| Compound | Symmetry | System | Method | Remark | Result | experiment |
|---|---|---|---|---|---|---|
| ordered Ga0.5Al0.5Sb | P-4m2 | - | PBEsol+D3(BJ) | - | orientationally averaged effective hole mass (harmonic average) 0.113 m₀ | - |
| AlBPSb | P3m1 | at 12 GPa | GGA-PBEsol | without LO-TO splitting | highest-frequency Γ mode without LO–TO splitting 742 cm-1 | - |
| rock-salt CsF | - | - | GLLB-SC | - | calculated Eg 10.49 eV | band gap 9.8 eV (NaCl structure) |
| zinc-blende AlP | - | - | GGA-PBEsol | - | a-axis length 5.468 Å; theoretical density 2.355 g/cc; average distance from each atom to its closest neighbor 2.368 Å; average distance between Al and its 4 nearest neighbours 2.368 Å | a = 5.46 Å (cubic), density 2.42 g/cm³ |
| AgMo3 | P4/mmm | - | GGA-PBEsol | - | elastic constant C33 244.6 GPa; elastic constant C44 102.2 GPa; isotropically averaged Drude plasma energy 5.026 eV; basal-plane Drude plasma energy ħω_p 5.596 eV; bare c-axis plasma frequency ωp,c 3.628 eV; ρ × λ (directional average) 8.515 10⁻¹⁶ Ω m² | - |
| WGeC2 | P-4m2 | - | GGA-PBE | - | calculated Eg 0.00 eV | - |
| HfZrCO | P4/mmm | - | GGA-PBEsol | - | enthalpy of formation -1.74 eV per atom | - |
| pyrite-type MgTe2 | Pa-3 | - | GGA-PBEsol | - | average volume per atom 28.6 A^3/atom | volume 28.89 Å³/atom (diffraction) |